DFT results

Task: estimate the PET-OMat-S (machine-learned potential) result for In (Im-3m, No. 229).
Answer: volume 27.7 Å³ per atom
Measurements on In (I4/mmm) find a volume of 25.49 Å³/atom (diffraction).

Task: estimate the r2SCAN result for NaTiS2 (P-3m1).
Answer: elastic constant C13 32.88 GPa, elastic constant C33 128.1 GPa, elastic constant C44 37.54 GPa, Poisson's ratio (Hill average) 0.234, longitudinal speed of sound in a polycrystal 6.350 km/s and transverse speed of sound in a polycrystal 3.742 km/s

Q: What does MACE-MPA-0 (machine-learned potential) give for MnPPd5 (P4/mmm, No. 123)?
A: The volume is 15.2 Å³ per atom.

Q: What does BEEF-vdW give for Ag5Al4Co (P4/mmm, No. 123) (lattice parameters set to Ir5CoAl4 values)?
A: The density of states within about 0.2 eV of the Fermi level is 0.424 states/eV per atom, the spin polarisation near the Fermi level is -46.79 % and the largest spin moment on one atom is 1.323 μB.

Task: estimate the r2SCAN+rVV10 result for Sr2Ni2As2N (C2/m) (remark: doubtful: it includes the strain energy of another functional's geometry).
Answer: formation energy -0.79 eV per atom

Q: What does PBEsol give for RbMg4PAs2 (P4/mmm)?
A: The lowest optical phonon at the zone centre (negative if imaginary) is 42.84 cm⁻¹.

Q: What does r2SCAN give for Cs3FeSe4 (I4/mmm) (remark: not the ground state; doubtful: the cell isn't fully relaxed)?
A: The formation energy is -0.82 eV per atom.

Task: estimate the EAM (force field) result for CoNi12Pt3 (P4/mmm, No. 123).
Answer: elastic constant C44 107.8 GPa, Poisson's ratio (Hill average) 0.340, longitudinal speed of sound in a polycrystal 4.913 km/s, transverse speed of sound in a polycrystal 2.417 km/s and elastic Debye temperature 359.9 K

Q: What does r2SCAN give for Ag3CuLaSi2 (Amm2, No. 38) ((001)-plane biaxial strain: -3%)?
A: The volume is 17.8 Å³ per atom.

Task: estimate the mBEEF result for VPbO2 (R-3m) (remark: doubtful: it includes the strain energy of another functional's geometry).
Answer: formation energy -1.86 eV per atom

Q: What does N12 give for Pb6SSe4Te (P3m1, No. 156) ((0001)-plane biaxial strain: -2.4%) (remark: doubtful: the gap is so narrow that the bands may be crossed or inverted)?
A: The calculated band gap is 0.07 eV.

Task: estimate the LDA result for Te4V2Zr (Cm, No. 8).
Answer: largest spin moment on one atom 2.326 μB

Task: estimate the PBEsol result for CoP2U (P4/nmm, No. 129) (ε_[001] = +2%, uniaxial).
Answer: density of states within about 0.2 eV of the Fermi level 1.621 states/eV per atom, spin polarisation near the Fermi level 53.13 %, largest spin moment on one atom 1.350 μB, energy relative to the unstrained cell 1.603 meV/atom and uniaxial stress, positive in tension 1.804 GPa

Q: What does PBEsol+DMFT give for Co3Ni (P-6m2, No. 187) (at a pressure of 16 GPa)?
A: The largest lasting moment of a d shell in the paramagnet is 0.640 μB, the largest instantaneous moment of a d shell is 1.563 μB and the mass enhancement of the quasiparticles is 1.915.

Task: estimate the r2SCAN result for RbUO3Cl (P21/m) (+1% uniaxial strain along [100]).
Answer: lowest optical phonon at the zone centre (negative if imaginary) 38.93 cm⁻¹, mean electronic relative permittivity 3.311 and long-wavelength refractive index (mean over directions) 1.820

Q: What does r2SCAN give for LaTaN2O (Fmmm) (+1.5% biaxial strain in the (001) plane, other dimensions held)?
A: The hole mass (harmonic mean over directions) is 1.967 m_e, the energy relative to the unstrained cell is 8.527 meV/atom and the mean in-plane stress, positive in tension is 7.049 GPa.

Q: What does PBEsol give for SeTe7Zn8 (Fmm2, No. 42)?
A: The volume is 27.2 Å³ per atom.

Q: What does r2SCAN give for Pd5P (C2/m) (remark: doubtful: this method may have relaxed the cell to another structure than the given one)?
A: The density of states within about 0.4 eV of the Fermi level is 0.513 states/eV per atom.

Task: estimate the r2SCAN result for zinc-blende GaSb (F-43m, No. 216) ((001)-plane biaxial strain: -1.6%).
Answer: volume 28.3 Å³ per atom

Task: estimate the r2SCAN0 result for CO2 (Pbcn, No. 60) (at a pressure of 3 GPa).
Answer: calculated smallest direct gap 9.641 eV

Q: What does PBEsol give for AgAs2Cs5 (R-3m, No. 166)?
A: The bulk modulus is 16 GPa.

Q: What does PBE0@PBE give for wurtzite AlAs (ε_[0001] = +2%, uniaxial)?
A: The calculated smallest direct gap is 3.178 eV.
Measurements on unstrained AlAs (zincblende, F-43m) find a smallest direct gap of 3.14 eV (300 K, transmission).

Task: estimate the PBEsol result for BTa2 (I4/mcm, No. 140).
Answer: density of states within about 0.2 eV of the Fermi level 0.459 states/eV per atom

Task: estimate the r2SCAN+rVV10 result for MoO3-II (P21/m, No. 11) (shear strain of +4.5% between the [100] and [010] directions) (remark: doubtful).
Answer: hole mass (harmonic mean over directions) 1.756 m_e